{"formula": "HfAl5 intermetallic", "sg": "Cmmm", "case": "uniaxial strain ε = +2% along [001]", "xc": "r2SCAN", "V/N [A^3/atom]": 16.8}
{"formula": "hexagonal ZnTe", "sg": "P63mc", "case": "(10-10) plane strained biaxially by -0.75%", "xc": "optB88-vdW", "V/N [A^3/atom]": 29.8, "expt.": "unstrained ZnTe (P63mc): volume 27.59 Å³/atom (diffraction)"}
{"formula": "OsGaTl intermetallic", "sg": "I4mm", "xc": "r2SCAN", "V/N [A^3/atom]": 17.9}
{"formula": "BaSrCdCl6", "sg": "Imm2", "xc": "r2SCAN+SOC", "V/N [A^3/atom]": 28.2}
{"formula": "4H-GeC", "xc": "N12", "V/N [A^3/atom]": 11.7}
{"formula": "GaSb-I", "xc": "SOGGA", "V/N [A^3/atom]": 28.2}
{"formula": "Au3Cu", "sg": "Pm-3m", "case": "-2% biaxial strain in the (110) plane", "xc": "PBEsol", "V/N [A^3/atom]": 15.5, "expt.": "unstrained Au3Cu (Pm-3m): volume 15.58 Å³/atom (diffraction)"}
{"formula": "CaYPt4In2", "sg": "P-6m2", "xc": "r2SCAN", "V/N [A^3/atom]": 20.3}
{"formula": "Hf3TaCN3", "sg": "Immm", "xc": "PBEsol", "V/N [A^3/atom]": 11.3}
{"formula": "ordered Ta0.5Nb0.5P", "sg": "Pmm2", "case": "(010) plane strained biaxially by -0.75%", "xc": "HSE06", "V/N [A^3/atom]": 15.5}
{"formula": "Li3Lu3ZnAg2 intermetallic", "sg": "P-6", "xc": "PBEsol", "V/N [A^3/atom]": 20.0}
{"formula": "lutetium aluminum silicide LuAl2Si2", "sg": "P-3m1", "case": "(0001) plane strained biaxially by -0.8%", "xc": "PBEsol", "V/N [A^3/atom]": 18.7}
{"formula": "Zn3Se2Te", "sg": "Imm2", "case": "(001) plane strained biaxially by +1.5%", "xc": "r2SCAN", "V/N [A^3/atom]": 24.9}
{"formula": "InGa2AlP4", "sg": "I-42m", "xc": "GFN1-xTB (tight binding)", "V/N [A^3/atom]": 22.8}
{"formula": "LaSc5Al4 intermetallic", "sg": "P4/mmm", "xc": "PET-OMat-S (machine-learned potential)", "V/N [A^3/atom]": 21.6}
{"formula": "A15 Ta3Au", "case": "uniaxial strain ε = -0.5% along [001]", "xc": "PBEsol", "V/N [A^3/atom]": 17.3, "expt.": "unstrained Ta3Au (Pm-3n): volume 17.78 Å³/atom (diffraction)"}
{"formula": "ordered WS1.25Se0.75", "sg": "P3m1", "case": "at 0.5 GPa", "xc": "GFN1-xTB (tight binding)", "remark": "doubtful: it relaxed to a cell whose proportions differ from the given one's by over 8%", "V/N [A^3/atom]": 17.5}
{"formula": "NbPdZn2 intermetallic", "sg": "P4/mmm", "xc": "PBEsol", "remark": "doubtful: it relaxed to a cell whose proportions differ from the given one's by over 8%", "V/N [A^3/atom]": 14.7}
{"formula": "Sr2NbO4", "sg": "I4/mmm", "case": "-1% uniaxial strain along [110]", "xc": "HSE06", "V/N [A^3/atom]": 14.5}
{"formula": "PtCu", "sg": "Pmmn", "xc": "rMS-RPBEl", "V/N [A^3/atom]": 13.4}
{"formula": "L12 TiCo3", "sg": "Pm-3m", "case": "+2.4% biaxial strain in the (110) plane", "xc": "PET-OMat-S (machine-learned potential)", "V/N [A^3/atom]": 11.8, "expt.": "unstrained TiCo3 (Pm-3m): volume 11.80 Å³/atom (diffraction)"}
{"formula": "ScNbW4 intermetallic", "sg": "F-43m", "xc": "PBEsol", "V/N [A^3/atom]": 17.5}
{"formula": "tin platinum selenide Sn2PtSe6", "sg": "P-31m", "case": "(0001) plane strained biaxially by +1.5%", "xc": "rVV10", "V/N [A^3/atom]": 26.0}
{"formula": "V7Pt intermetallic", "sg": "Im-3m", "xc": "MACE-MPA-0 (machine-learned potential)", "V/N [A^3/atom]": 13.6}